{"formula": "RbYIn2Br6", "sg": "R3", "case": "-1.6% biaxial strain in the (10-10) plane", "xc": "r2SCAN meta-GGA", "volume per atom [Å³/atom]": 39}
{"formula": "ordered TiP0.5Sb0.5", "sg": "#194", "case": "+2% uniaxial strain along [11-20]", "xc": "optB88-vdW", "volume per atom [Å³/atom]": 19}
{"formula": "Ti3MoPd2", "sg": "P-3m1", "xc": "MACE-MPA-0 (machine-learned potential)", "volume per atom [Å³/atom]": 16}
{"formula": "AlGeTaO6", "sg": "#102", "xc": "r2SCAN meta-GGA", "volume per atom [Å³/atom]": 10}
{"formula": "Cr2InC", "sg": "#194", "xc": "DFT (PBEsol)", "volume per atom [Å³/atom]": 12}
{"formula": "Tl2MoBr5I", "sg": "#107", "xc": "DFT (PBEsol)", "volume per atom [Å³/atom]": 31}
{"formula": "Sb2Al3PAs4", "sg": "#44", "xc": "MACE-MPA-0 (machine-learned potential)", "volume per atom [Å³/atom]": 26}
{"formula": "Fe2Ni9Sn", "sg": "#123", "xc": "DFT (PBEsol)", "volume per atom [Å³/atom]": 11}
{"formula": "TiNi6Bi", "sg": "#123", "xc": "MACE-MPA-0 (machine-learned potential)", "volume per atom [Å³/atom]": 13}
{"formula": "Na2TaNbO6", "sg": "#146", "xc": "HSE06 hybrid DFT", "volume per atom [Å³/atom]": 12}
{"formula": "Zr2Si", "sg": "I4/mcm", "case": "+1.5% uniaxial strain along [001]", "xc": "r2SCAN meta-GGA", "volume per atom [Å³/atom]": 20, "experimental value": "unstrained Zr2Si (I4/mcm): volume = 19.29 Å³/atom (diffraction)"}
{"formula": "Pt2Si3", "sg": "P63/mmc", "xc": "r2SCAN meta-GGA", "volume per atom [Å³/atom]": 16}